Relaxed structures from a DFT study of Ir on Zn's site in ZnS (F-43m)

They can include metastable forms and reference structures, such as a clean host or a free molecule. Learned potentials proposed many of the starting structures, and made any amorphous part.

A periodic cell (IrS64Zn63, charge +3), relaxed in r2SCAN:
128
Lattice="-10.7802 0 10.7802 0 10.7802 10.7802 -10.7802 10.7802 0" pbc="T T T"
Zn -5.386 5.39 0.013
Zn -2.762 2.764 0.091
Zn -8.011 8.015 0.082
Zn -5.41 2.717 2.711
Zn -8.072 5.379 2.71
Zn -2.708 5.418 2.713
Zn -5.37 8.077 2.712
Zn -2.769 0.084 2.769
Zn -0.086 2.766 2.765
Zn -10.699 8.014 2.769
Zn -8.015 10.696 2.764
S -4.038 4.042 4.042
S -6.737 6.74 4.044
S -9.44 9.439 4.058
S -12.123 12.121 4.059
Zn -5.389 0.02 5.391
Zn -8.071 2.717 5.371
Zn -2.706 2.715 5.413
Zn -10.769 5.39 5.394
Zn -5.389 5.393 5.392
Zn -0.01 5.39 5.388
Zn -13.469 8.09 5.414
Zn -8.07 8.077 5.41
Zn -2.709 8.077 5.373
Zn -10.78 10.782 5.434
Zn -5.389 10.776 5.391
Zn -8.088 13.47 5.409
S -6.739 4.042 6.743
S -9.438 6.739 6.737
S -4.039 6.741 6.741
S -12.128 9.43 6.745
S -6.735 9.44 6.737
S -14.82 12.122 6.74
S -9.429 12.129 6.745
S -12.119 14.826 6.74
Zn -8.01 0.084 8.013
Zn -10.69 2.765 8.018
Zn -0.079 8.014 8.013
Zn -2.764 10.695 8.018
Zn -5.367 2.716 8.073
Zn -13.468 5.408 8.093
Zn -8.069 5.417 8.071
Zn -2.706 5.378 8.074
Zn -16.147 8.09 8.092
Zn -10.774 8.093 8.094
Zn -5.409 8.076 8.07
Zn -13.467 10.786 8.094
Zn -8.09 10.777 8.092
Zn -10.784 13.47 8.092
Zn -5.406 13.47 8.091
Zn -8.088 16.151 8.091
S -9.434 4.059 9.438
S -12.127 6.743 9.434
S -6.735 6.739 9.441
S -14.815 9.43 9.433
S -9.432 9.434 9.435
S -4.056 9.438 9.441
S -17.5 12.122 9.438
S -12.125 12.127 9.436
S -6.743 12.129 9.432
S -14.82 14.826 9.442
S -9.429 14.815 9.432
S -12.119 17.506 9.442
Zn -8.015 2.766 10.694
Zn -2.768 8.015 10.701
Zn -10.78 5.433 10.781
Zn -5.392 5.39 10.769
Zn -13.467 8.094 10.787
Zn -8.092 8.093 10.777
Zn -16.126 10.782 10.78
Zn -10.78 10.781 10.781
Zn -5.433 10.782 10.781
Zn -13.469 13.47 10.777
Zn -8.09 13.47 10.786
Zn -10.78 16.127 10.78
Ir -10.776 21.528 10.785
S -12.123 4.059 12.126
S -14.823 6.739 12.124
S -9.431 6.741 12.13
S -17.501 9.438 12.121
S -12.125 9.434 12.129
S -6.742 9.43 12.131
S -20.28 12.071 12.058
S -14.816 12.129 12.131
S -9.433 12.126 12.128
S -4.059 12.122 12.126
S -17.525 14.812 12.138
S -12.129 14.816 12.131
S -6.738 14.826 12.123
S -14.818 17.52 12.139
S -9.44 17.504 12.12
S -12.09 20.262 12.087
Zn -8.09 5.409 13.47
Zn -10.783 8.093 13.469
Zn -5.411 8.09 13.471
Zn -13.469 10.777 13.47
Zn -8.092 10.786 13.469
Zn -16.151 13.47 13.473
Zn -10.775 13.47 13.471
Zn -13.47 16.151 13.472
S -12.119 6.739 14.827
S -14.822 9.441 14.826
S -9.43 9.43 14.819
S -17.527 12.136 14.814
S -12.129 12.129 14.818
S -6.737 12.122 14.824
S -20.202 14.812 14.815
S -14.823 14.822 14.826
S -9.439 14.826 14.823
S -17.516 17.513 14.825
S -12.137 17.521 14.819
S -14.819 20.202 14.821
Zn -8.089 8.09 16.15
Zn -10.779 10.782 16.128
Zn -13.47 13.47 16.155
Zn -16.169 16.17 16.172
S -12.119 9.438 17.506
S -14.811 12.136 17.53
S -9.435 12.121 17.503
S -17.515 14.822 17.518
S -12.135 14.811 17.53
S -20.201 17.52 17.523
S -14.822 17.513 17.519
S -17.519 20.202 17.523
S -14.811 14.811 20.207
S -17.521 17.521 20.205
S -12.054 12.065 20.289
S -20.251 20.263 20.254

A periodic cell (IrS64Zn63, charge -1, atomic moments summing to 1.6 μB), relaxed in r2SCAN:
128
Lattice="-10.7802 0 10.7802 0 10.7802 10.7802 -10.7802 10.7802 0" pbc="T T T"
Zn -5.38 8.066 2.687
Zn -10.742 13.43 2.691
Zn -8.018 10.739 2.763
S -4.039 4.034 4.04
S -6.737 6.725 4.044
S -12.128 12.118 4.048
S -9.426 9.409 4.061
Zn -5.39 -0.002 5.39
Zn -5.39 5.381 5.39
Zn -8.093 8.066 5.4
Zn -2.687 8.067 5.381
Zn -10.776 10.776 5.38
Zn -5.391 10.768 5.39
Zn -13.465 13.468 5.384
S -6.74 4.035 6.742
S -9.437 6.715 6.748
S -4.043 6.725 6.738
S -12.125 9.427 6.742
S -6.739 9.418 6.74
S -14.82 12.126 6.74
S -9.432 12.123 6.74
S -12.125 14.824 6.739
Zn -2.764 10.74 8.015
Zn -8.107 5.358 8.107
Zn -10.781 8.078 8.085
Zn -5.399 8.068 8.094
Zn -13.475 10.778 8.085
Zn -8.082 10.779 8.082
Zn -16.176 13.468 8.095
Zn -10.777 13.478 8.085
Zn -13.462 16.181 8.098
S -9.44 3.996 9.442
S -12.122 6.727 9.439
S -6.747 6.716 9.438
S -14.819 9.427 9.435
S -9.433 9.428 9.434
S -4.059 9.41 9.427
S -17.513 12.118 9.432
S -12.126 12.125 9.435
S -6.738 12.123 9.433
S -14.822 14.824 9.436
S -9.433 14.825 9.434
S -12.125 17.531 9.436
Zn -2.692 13.435 10.743
Ir -10.786 0.342 10.774
Zn -10.78 5.354 10.781
Zn -13.475 8.078 10.78
Zn -8.085 8.078 10.781
Zn -16.181 10.776 10.784
Zn -10.78 10.778 10.78
Zn -5.379 10.776 10.777
Zn -18.87 13.43 10.819
Zn -13.476 13.478 10.783
Zn -8.084 13.478 10.778
Zn -16.159 16.179 10.796
Zn -10.78 16.192 10.781
Zn -13.422 18.927 10.81
S -12.119 3.996 12.121
S -14.813 6.715 12.124
S -9.438 6.727 12.123
S -17.5 9.409 12.135
S -12.127 9.428 12.128
S -6.741 9.428 12.126
S -14.821 12.123 12.129
S -9.434 12.125 12.127
S -4.046 12.118 12.129
S -17.506 14.829 12.133
S -12.127 14.825 12.127
S -6.738 14.824 12.125
S -14.809 17.535 12.123
S -9.434 17.53 12.126
S -12.064 20.298 12.066
S -20.083 12.101 12.258
Zn -10.809 18.925 13.423
Zn -13.437 21.533 13.438
Zn -13.453 5.358 13.454
Zn -10.779 8.078 13.475
Zn -13.478 10.779 13.479
Zn -8.085 10.778 13.476
Zn -16.169 13.478 13.48
Zn -10.783 13.478 13.476
Zn -5.384 13.468 13.465
Zn -18.863 16.168 13.477
Zn -13.475 16.187 13.474
Zn -8.098 16.181 13.463
Zn -16.163 18.867 13.476
S -12.123 6.716 14.814
S -14.821 9.418 14.822
S -9.434 9.428 14.82
S -12.127 12.123 14.822
S -6.739 12.126 14.821
S -20.207 14.829 14.834
S -14.818 14.834 14.818
S -9.435 14.824 14.823
S -17.517 17.522 14.823
S -12.124 17.535 14.808
S -14.82 20.219 14.82
S -17.482 12.137 14.858
Zn -10.784 10.776 16.181
Zn -18.861 13.478 16.172
Zn -13.48 13.479 16.168
Zn -8.095 13.468 16.176
Zn -21.545 16.179 16.182
Zn -16.171 16.174 16.17
Zn -10.797 16.18 16.158
Zn -18.865 18.867 16.178
Zn -13.476 18.867 16.163
S -12.133 9.41 17.501
S -14.86 12.138 17.481
S -9.431 12.118 17.514
S -17.523 14.834 17.523
S -12.134 14.831 17.505
S -20.218 17.535 17.532
S -14.823 17.522 17.518
S -17.52 20.22 17.521
Zn -10.817 13.436 18.868
Zn -16.173 13.479 18.861
Zn -18.867 16.186 18.866
Zn -13.478 16.169 18.863
Zn -21.531 18.926 18.919
Zn -16.178 18.867 18.864
Zn -18.903 21.534 18.903
S -12.264 12.112 20.076
S -14.836 14.831 20.207
S -17.532 17.536 20.217
S -20.275 20.298 20.277
Zn -16.183 16.18 21.544
Zn -18.918 18.926 21.532

A periodic cell (IrS64Zn63, charge -3), relaxed in r2SCAN:
128
Lattice="-10.7802 0 10.7802 0 10.7802 10.7802 -10.7802 10.7802 0" pbc="T T T"
Zn -2.252 2.212 0.263
Zn -0.351 2.165 2.07
Zn -8.029 10.723 2.72
S -4.045 4.035 4.036
S -6.741 6.725 4.04
S -9.436 9.407 4.033
S -12.156 12.079 4.01
Zn -13.439 13.468 5.349
Zn -5.391 5.378 5.382
Zn -2.687 8.042 5.355
Zn -8.113 8.069 5.386
Zn -10.777 10.785 5.351
Zn -5.426 10.779 5.354
S -6.725 4.035 6.737
S -9.441 6.725 6.734
S -4.047 6.718 6.733
S -12.118 9.426 6.729
S -6.753 9.412 6.727
S -14.796 12.121 6.718
S -9.432 12.116 6.728
S -12.12 14.816 6.73
Zn -2.878 10.612 7.937
Zn -8.084 5.392 8.074
Zn -5.429 8.043 8.082
Zn -10.79 8.064 8.087
Zn -13.469 10.764 8.077
Zn -8.089 10.775 8.08
Zn -16.144 13.462 8.073
Zn -10.773 13.47 8.073
Zn -13.449 16.176 8.086
Zn -10.32 2.107 8.871
S -12.123 6.72 9.424
S -14.808 9.415 9.43
S -9.435 9.42 9.439
S -4.11 9.355 9.442
S -17.466 12.122 9.416
S -12.123 12.119 9.432
S -6.75 12.112 9.432
S -14.807 14.824 9.432
S -9.433 14.813 9.436
S -12.124 17.523 9.439
S -9.327 4.11 9.508
S -6.746 6.721 9.45
Ir -10.938 0.618 10.763
Zn -10.766 5.394 10.793
Zn -13.459 8.055 10.771
Zn -8.087 8.079 10.803
Zn -16.163 10.774 10.782
Zn -10.78 10.772 10.788
Zn -5.385 10.78 10.779
Zn -18.759 13.505 10.834
Zn -13.469 13.475 10.787
Zn -8.084 13.465 10.785
Zn -16.134 16.197 10.801
Zn -10.782 16.177 10.783
Zn -13.414 18.934 10.82
S -12.161 4.143 12.119
S -14.834 6.723 12.105
S -17.487 9.387 12.109
S -12.125 9.422 12.136
S -6.743 9.426 12.149
S -19.946 12.076 12.134
S -14.803 12.118 12.141
S -9.437 12.117 12.144
S -12.125 14.814 12.143
S -6.753 14.82 12.132
S -14.792 17.533 12.143
S -9.45 17.527 12.129
S -12.106 20.312 12.083
S -9.416 6.744 12.159
S -4.075 12.065 12.192
S -17.436 14.87 12.179
Zn -10.86 18.926 13.413
Zn -13.486 5.404 13.464
Zn -16.16 8.056 13.45
Zn -10.769 8.085 13.495
Zn -13.46 10.779 13.504
Zn -8.092 10.767 13.505
Zn -16.141 13.477 13.511
Zn -10.783 13.468 13.511
Zn -5.398 13.467 13.471
Zn -18.905 16.11 13.534
Zn -13.48 16.171 13.506
Zn -8.111 16.174 13.467
Zn -16.187 18.833 13.492
Zn -13.513 21.433 13.505
S -12.113 6.713 14.817
S -14.829 9.409 14.814
S -17.518 12.136 14.825
S -6.752 12.128 14.847
S -20.282 14.748 14.76
S -9.44 14.825 14.841
S -17.526 17.495 14.844
S -12.124 17.521 14.824
S -9.441 9.437 14.864
S -12.127 12.123 14.859
S -14.802 14.815 14.86
S -14.868 20.147 14.887
Zn -18.908 13.523 16.12
Zn -21.495 16.124 16.127
Zn -8.122 13.465 16.213
Zn -10.861 16.131 16.221
Zn -16.173 16.156 16.202
Zn -18.868 18.846 16.193
Zn -13.481 18.812 16.208
Zn -16.191 21.548 16.192
Zn -10.786 10.804 16.253
Zn -13.422 13.52 16.273
S -14.9 12.123 17.448
S -12.141 9.36 17.481
S -17.527 14.797 17.528
S -20.229 17.511 17.531
S -17.502 20.177 17.537
S -9.402 12.109 17.581
S -12.056 14.772 17.593
S -14.806 17.468 17.563
Zn -16.125 13.497 18.903
Zn -13.463 16.023 18.896
Zn -18.858 16.171 18.852
Zn -16.163 18.817 18.877
Zn -21.513 18.924 18.921
Zn -18.869 21.49 18.913
S -12.479 12.085 19.856
S -17.555 17.523 20.228
S -14.807 14.765 20.278
S -20.309 20.332 20.277
Zn -16.162 16.131 21.5
Zn -18.954 18.941 21.509

A periodic cell (IrS64Zn63, charge -2, atomic moments summing to 0.8 μB), relaxed in r2SCAN:
128
Lattice="-10.7802 0 10.7802 0 10.7802 10.7802 -10.7802 10.7802 0" pbc="T T T"
Zn -8.093 5.411 2.684
Zn -10.749 13.433 2.751
Zn -7.995 10.694 2.865
S -4.032 4.036 4.043
S -6.729 6.732 4.049
S -9.442 9.374 4.107
S -12.153 12.114 4.079
Zn -5.379 5.387 5.391
Zn -8.08 8.062 5.426
Zn -16.163 10.78 5.385
Zn -10.78 10.778 5.394
Zn -5.354 10.78 5.424
Zn -13.476 13.471 5.409
S -6.73 4.041 6.731
S -9.44 6.727 6.746
S -4.035 6.734 6.741
S -12.137 9.426 6.752
S -6.722 9.421 6.757
S -14.831 12.128 6.752
S -9.43 12.126 6.75
S -12.128 14.834 6.753
Zn -8.069 5.396 8.09
Zn -16.177 8.088 8.088
Zn -10.786 8.077 8.091
Zn -5.374 8.081 8.116
Zn -13.489 10.775 8.094
Zn -8.079 10.778 8.087
Zn -2.7 10.774 8.075
Zn -16.183 13.48 8.112
Zn -10.781 13.479 8.089
Zn -13.466 16.188 8.117
S -9.484 4.099 9.351
S -12.138 6.735 9.441
S -6.727 6.734 9.443
S -14.842 9.44 9.449
S -9.431 9.427 9.437
S -4.031 9.424 9.444
S -17.525 12.1 9.385
S -12.132 12.127 9.439
S -6.731 12.128 9.435
S -14.827 14.835 9.444
S -9.431 14.828 9.437
S -12.127 17.54 9.451
Zn -8.766 2.102 10.298
Ir -10.564 0.487 10.78
Zn -10.777 5.365 10.784
Zn -13.481 8.092 10.776
Zn -8.084 8.067 10.784
Zn -16.226 10.804 10.795
Zn -10.782 10.779 10.78
Zn -5.367 10.78 10.781
Zn -13.496 13.48 10.784
Zn -8.082 13.479 10.777
Zn -10.78 16.197 10.786
Zn -16.212 16.136 10.853
Zn -13.415 18.935 10.86
S -17.588 14.767 12.047
S -12.095 3.994 12.137
S -14.802 6.719 12.131
S -9.432 6.724 12.13
S -12.128 9.433 12.131
S -6.736 9.43 12.124
S -14.844 12.134 12.13
S -9.432 12.127 12.128
S -4.02 12.12 12.125
S -12.133 14.827 12.126
S -6.736 14.82 12.132
S -14.82 17.531 12.123
S -9.436 17.538 12.132
S -12.047 20.316 12.071
S -17.512 9.411 12.154
S -20.012 12.134 12.476
Zn -16.252 13.529 13.426
Zn -18.818 16.106 13.43
Zn -10.823 18.944 13.421
Zn -13.424 21.515 13.439
Zn -13.441 5.354 13.457
Zn -16.155 8.072 13.469
Zn -10.773 8.072 13.47
Zn -13.496 10.792 13.465
Zn -8.079 10.776 13.474
Zn -10.787 13.484 13.473
Zn -5.366 13.464 13.459
Zn -13.493 16.186 13.474
Zn -16.166 18.856 13.479
S -12.122 6.723 14.82
S -14.812 9.421 14.827
S -9.432 9.427 14.815
S -12.136 12.128 14.812
S -6.73 12.132 14.813
S -14.841 14.825 14.804
S -9.43 14.829 14.813
S -17.527 17.511 14.814
S -12.134 17.541 14.799
S -14.822 20.214 14.82
S -17.449 12.141 14.9
S -20.201 14.855 14.866
Zn -13.498 13.491 16.148
Zn -10.793 16.2 16.139
Zn -13.459 8.079 16.172
Zn -10.784 10.782 16.17
Zn -18.858 13.482 16.173
Zn -8.088 13.474 16.169
Zn -21.538 16.193 16.198
Zn -16.173 16.175 16.161
Zn -18.865 18.849 16.166
Zn -13.48 18.866 16.164
S -12.121 9.421 17.51
S -14.819 12.142 17.521
S -9.429 12.125 17.493
S -17.511 14.834 17.537
S -12.155 14.861 17.46
S -14.829 17.52 17.52
S -17.506 20.195 17.491
S -20.215 17.545 17.554
Zn -10.835 13.481 18.816
Zn -16.154 13.49 18.874
Zn -18.854 16.193 18.876
Zn -13.479 16.168 18.861
Zn -21.528 18.941 18.942
Zn -18.89 21.502 18.859
S -12.144 12.112 20.099
S -14.805 14.82 20.232
S -17.522 17.536 20.236
S -20.262 20.317 20.272
Zn -13.402 13.406 21.52
Zn -18.927 18.941 21.534
Zn -16.169 16.171 21.555

A periodic cell (IrS64Zn63, atomic moments summing to 2.4 μB), relaxed in r2SCAN:
128
Lattice="-10.7802 0 10.7802 0 10.7802 10.7802 -10.7802 10.7802 0" pbc="T T T"
Zn -2.699 2.701 0
Zn -5.39 5.391 0
Zn -8.08 8.082 0.002
Zn -2.7 0.002 2.7
Zn -5.39 2.696 2.694
Zn -0.001 2.701 2.699
Zn -8.086 5.392 2.694
Zn -2.695 5.391 2.695
Zn -10.779 8.082 2.7
Zn -5.391 8.087 2.695
Zn -8.081 10.781 2.699
S -4.042 4.04 4.042
S -6.737 6.736 4.043
S -9.434 9.433 4.043
S -12.127 12.126 4.041
Zn -5.39 0.002 5.39
Zn -8.086 2.696 5.39
Zn -2.695 2.696 5.389
Zn -10.78 5.391 5.39
Zn -5.39 5.391 5.39
Zn 0 5.392 5.39
Zn -13.475 8.085 5.391
Zn -8.086 8.087 5.389
Zn -2.695 8.087 5.39
Zn -10.781 10.782 5.39
Zn -5.39 10.782 5.39
Zn -8.085 13.477 5.391
S -6.738 4.04 6.738
S -9.433 6.736 6.737
S -4.043 6.736 6.738
S -12.127 9.431 6.738
S -6.737 9.431 6.737
S -14.823 12.126 6.738
S -9.432 12.127 6.738
S -12.128 14.822 6.737
Zn -8.081 0.002 8.08
Zn -10.78 2.701 8.081
Zn -5.391 2.696 8.086
Zn -13.476 5.393 8.085
Zn -8.086 5.391 8.085
Zn -2.695 5.392 8.086
Zn -16.169 8.086 8.085
Zn -10.78 8.086 8.085
Zn -5.39 8.087 8.085
Zn -0.002 8.082 8.08
Zn -13.476 10.781 8.085
Zn -8.085 10.781 8.085
Zn -2.7 10.781 8.081
Zn -10.781 13.477 8.085
Zn -5.391 13.477 8.084
Zn -8.085 16.17 8.084
S -9.433 4.04 9.433
S -12.127 6.736 9.433
S -6.737 6.736 9.433
S -14.823 9.431 9.433
S -9.433 9.431 9.433
S -4.042 9.433 9.433
S -17.52 12.126 9.433
S -12.128 12.126 9.433
S -6.737 12.127 9.433
S -14.823 14.822 9.433
S -9.432 14.822 9.433
S -12.127 17.518 9.434
Zn -8.082 2.701 10.779
Zn -10.781 5.39 10.78
Zn -5.391 5.391 10.78
Zn -13.476 8.086 10.78
Zn -8.085 8.086 10.78
Zn -2.701 8.082 10.778
Zn -16.171 10.782 10.78
Zn -10.78 10.781 10.78
Zn -5.39 10.782 10.78
Zn -13.476 13.477 10.78
Zn -8.085 13.477 10.78
Zn -10.781 16.172 10.78
Ir -10.78 21.556 10.78
S -12.127 4.04 12.128
S -14.823 6.736 12.128
S -9.433 6.736 12.128
S -17.518 9.433 12.127
S -12.128 9.431 12.128
S -6.738 9.431 12.128
S -20.199 12.14 12.141
S -14.823 12.127 12.128
S -9.432 12.126 12.128
S -4.041 12.126 12.127
S -17.515 14.824 12.13
S -12.128 14.822 12.128
S -6.737 14.822 12.128
S -14.825 17.514 12.13
S -9.434 17.518 12.127
S -12.143 20.196 12.143
Zn -8.085 5.393 13.475
Zn -10.78 8.086 13.475
Zn -5.392 8.086 13.475
Zn -13.476 10.781 13.475
Zn -8.085 10.781 13.475
Zn -16.17 13.476 13.476
Zn -10.78 13.477 13.475
Zn -13.476 16.17 13.476
S -12.128 6.736 14.823
S -14.823 9.431 14.823
S -9.433 9.431 14.823
S -17.516 12.129 14.825
S -12.128 12.127 14.823
S -6.738 12.126 14.823
S -20.21 14.824 14.825
S -14.823 14.821 14.823
S -9.433 14.822 14.823
S -17.518 17.516 14.823
S -12.13 17.514 14.826
S -14.826 20.209 14.826
Zn -8.086 8.086 16.169
Zn -10.78 10.782 16.17
Zn -13.476 13.477 16.169
Zn -16.171 16.171 16.17
S -12.127 9.432 17.518
S -14.825 12.129 17.516
S -9.433 12.126 17.519
S -17.517 14.821 17.518
S -12.13 14.824 17.515
S -20.211 17.514 17.515
S -14.823 17.516 17.518
S -17.515 20.209 17.515
S -12.141 12.14 20.2
S -14.825 14.824 20.211
S -17.515 17.514 20.211
S -20.197 20.196 20.197

A periodic cell (IrS64Zn63, charge +2, atomic moments summing to 0.8 μB), relaxed in r2SCAN:
128
Lattice="-10.7802 0 10.7802 0 10.7802 10.7802 -10.7802 10.7802 0" pbc="T T T"
Zn -2.749 2.725 0.035
Zn -5.394 5.394 0.002
Zn -8.048 8.075 0.058
Zn -2.737 0.073 2.737
Zn -5.405 2.71 2.699
Zn -0.039 2.724 2.748
Zn -8.079 5.387 2.701
Zn -2.696 5.384 2.696
Zn -10.721 8.073 2.733
Zn -5.366 8.06 2.702
Zn -7.999 10.708 2.782
S -4.039 4.035 4.041
S -6.736 6.734 4.044
S -9.425 9.431 4.072
S -12.118 12.122 4.061
Zn -5.39 0.019 5.39
Zn -8.081 2.71 5.373
Zn -2.699 2.71 5.407
Zn -10.778 5.394 5.386
Zn -5.39 5.386 5.39
Zn -0.003 5.394 5.394
Zn -13.468 8.094 5.401
Zn -8.078 8.059 5.416
Zn -2.701 8.061 5.367
Zn -10.775 10.78 5.429
Zn -5.39 10.761 5.39
Zn -8.084 13.476 5.407
S -6.739 4.034 6.74
S -9.441 6.723 6.748
S -4.043 6.734 6.737
S -12.127 9.429 6.746
S -6.738 9.425 6.741
S -14.82 12.126 6.74
S -9.428 12.132 6.746
S -12.12 14.828 6.741
Zn -8.043 0.073 8.041
Zn -10.745 2.725 8.029
Zn -0.059 8.075 8.047
Zn -2.782 10.711 7.997
Zn -5.374 2.71 8.081
Zn -13.475 5.407 8.085
Zn -8.084 5.383 8.084
Zn -2.701 5.388 8.079
Zn -16.16 8.094 8.092
Zn -10.778 8.086 8.093
Zn -5.412 8.061 8.079
Zn -13.469 10.786 8.092
Zn -8.087 10.776 8.088
Zn -10.781 13.477 8.092
Zn -5.408 13.477 8.082
Zn -8.091 16.172 8.091
S -9.444 4.016 9.441
S -12.125 6.73 9.435
S -6.746 6.723 9.442
S -14.814 9.429 9.434
S -9.433 9.431 9.434
S -4.068 9.434 9.427
S -17.5 12.121 9.442
S -12.125 12.129 9.435
S -6.745 12.133 9.428
S -14.819 14.828 9.441
S -9.432 14.829 9.433
S -12.123 17.525 9.436
Zn -8.034 2.723 10.74
Zn -2.731 8.075 10.721
Ir -10.78 0.072 10.779
Zn -10.78 5.399 10.779
Zn -5.387 5.394 10.777
Zn -13.467 8.086 10.783
Zn -8.093 8.086 10.777
Zn -16.132 10.78 10.786
Zn -10.78 10.781 10.78
Zn -5.428 10.781 10.775
Zn -13.468 13.477 10.779
Zn -8.092 13.477 10.781
Zn -10.779 16.161 10.78
S -12.119 4.017 12.118
S -14.813 6.723 12.119
S -9.435 6.73 12.125
S -17.49 9.431 12.135
S -12.127 9.431 12.127
S -6.746 9.43 12.127
S -14.814 12.132 12.132
S -9.434 12.129 12.126
S -4.059 12.122 12.118
S -17.521 14.816 12.137
S -12.127 14.83 12.127
S -6.74 14.827 12.121
S -14.807 17.54 12.125
S -9.435 17.525 12.125
S -12.069 20.293 12.075
S -20.187 12.039 12.154
Zn -8.087 5.406 13.473
Zn -10.783 8.086 13.467
Zn -5.402 8.094 13.467
Zn -13.473 10.776 13.473
Zn -8.092 10.787 13.469
Zn -16.154 13.476 13.477
Zn -10.779 13.477 13.468
Zn -13.47 16.172 13.47
S -12.118 6.724 14.814
S -14.82 9.425 14.821
S -9.433 9.43 14.815
S -17.504 12.139 14.837
S -12.132 12.133 14.815
S -6.739 12.126 14.82
S -20.202 14.817 14.821
S -14.821 14.836 14.819
S -9.44 14.828 14.82
S -17.517 17.524 14.823
S -12.126 17.539 14.807
S -14.813 20.215 14.813
Zn -10.785 10.781 16.131
Zn -8.092 8.094 16.158
Zn -13.478 13.477 16.151
Zn -16.171 16.177 16.17
S -12.133 9.433 17.491
S -14.838 12.141 17.503
S -9.441 12.122 17.5
S -17.521 14.836 17.52
S -12.14 14.818 17.517
S -20.215 17.54 17.533
S -14.825 17.525 17.516
S -17.528 20.215 17.527
S -12.155 12.046 20.183
S -14.822 14.819 20.201
S -17.533 17.54 20.215
S -20.267 20.293 20.269

A periodic cell (IrS64Zn63, charge -2, atomic moments summing to 0.8 μB), relaxed in r2SCAN:
128
Lattice="-10.7802 0 10.7802 0 10.7802 10.7802 -10.7802 10.7802 0" pbc="T T T"
Zn -10.771 13.446 2.702
Zn -8.021 10.716 2.789
S -4.038 4.043 4.037
S -6.737 6.735 4.04
S -9.448 9.401 4.068
S -12.147 12.121 4.056
Zn -8.096 2.714 5.387
Zn -5.386 5.391 5.385
Zn -8.1 8.074 5.396
Zn -10.782 10.783 5.385
Zn -5.392 10.783 5.39
Zn -13.474 13.475 5.391
S -6.731 4.051 6.733
S -9.45 6.741 6.725
S -4.041 6.735 6.736
S -12.133 9.426 6.738
S -6.743 9.424 6.738
S -14.824 12.132 6.74
S -9.433 12.131 6.742
S -12.129 14.831 6.745
Zn -2.809 10.711 8.015
Zn -5.388 2.706 8.094
Zn -8.07 5.439 8.06
Zn -10.788 8.075 8.088
Zn -5.401 8.074 8.094
Zn -13.477 10.778 8.081
Zn -8.086 10.779 8.086
Zn -10.78 13.483 8.088
Zn -13.457 16.199 8.106
Zn -10.398 2.246 8.58
S -9.387 4.165 9.425
S -12.142 6.734 9.43
S -6.73 6.741 9.444
S -14.824 9.432 9.432
S -9.438 9.429 9.436
S -4.078 9.394 9.447
S -17.487 12.1 9.394
S -12.132 12.129 9.435
S -6.745 12.132 9.433
S -14.811 14.834 9.431
S -9.436 14.834 9.435
S -12.125 17.551 9.446
Ir -10.593 0.663 10.563
Zn -8.35 2.446 10.621
Zn -10.787 5.392 10.78
Zn -13.478 8.083 10.773
Zn -8.089 8.078 10.786
Zn -16.177 10.788 10.786
Zn -10.782 10.783 10.782
Zn -5.389 10.782 10.781
Zn -2.728 13.443 10.763
Zn -13.479 13.484 10.787
Zn -8.089 13.483 10.781
Zn -16.192 16.146 10.813
Zn -10.784 16.202 10.784
Zn -13.428 18.934 10.851
S -12.12 4.006 12.109
S -14.815 6.727 12.128
S -9.436 6.737 12.14
S -17.506 9.419 12.131
S -12.13 9.433 12.129
S -6.741 9.427 12.135
S -14.821 12.13 12.133
S -9.436 12.13 12.133
S -17.557 14.766 12.06
S -12.126 14.829 12.129
S -6.748 14.835 12.129
S -14.823 17.516 12.124
S -9.446 17.551 12.126
S -12.058 20.312 12.057
S -4.065 12.118 12.152
S -20.077 12.115 12.353
Zn -13.452 5.362 13.449
Zn -16.205 13.508 13.448
Zn -18.838 16.118 13.431
Zn -10.86 18.93 13.427
Zn -13.427 21.518 13.424
Zn -16.164 8.079 13.467
Zn -10.774 8.089 13.479
Zn -13.473 10.793 13.484
Zn -8.085 10.779 13.48
Zn -10.785 13.483 13.487
Zn -5.397 13.477 13.473
Zn -13.487 16.179 13.487
Zn -8.112 16.197 13.461
Zn -16.163 18.855 13.479
S -12.127 6.726 14.812
S -14.82 9.425 14.821
S -9.436 9.436 14.831
S -12.132 12.134 14.832
S -6.742 12.134 14.825
S -20.22 14.844 14.839
S -14.825 14.813 14.819
S -9.438 14.839 14.817
S -17.524 17.496 14.808
S -12.128 17.517 14.821
S -14.816 20.212 14.814
S -17.492 12.14 14.857
Zn -13.466 8.077 16.163
Zn -10.786 10.797 16.194
Zn -5.378 10.779 16.154
Zn -18.869 13.488 16.166
Zn -13.439 13.528 16.223
Zn -10.843 16.133 16.207
Zn -21.546 16.194 16.191
Zn -16.163 16.169 16.164
Zn -18.861 18.849 16.158
Zn -13.482 18.854 16.162
S -12.136 9.42 17.508
S -14.863 12.144 17.483
S -9.368 12.092 17.491
S -17.53 14.839 17.525
S -14.81 17.498 17.523
S -20.225 17.554 17.543
S -17.478 20.175 17.483
S -12.052 14.754 17.574
Zn -13.426 16.103 18.822
Zn -16.168 13.487 18.865
Zn -18.869 16.199 18.865
Zn -16.158 18.844 18.861
Zn -21.526 18.96 18.943
Zn -18.836 21.491 18.852
S -12.398 12.128 20.058
S -14.853 14.851 20.214
S -17.549 17.554 20.224
S -20.26 20.362 20.258
Zn -16.194 16.196 21.544
Zn -18.947 18.959 21.524
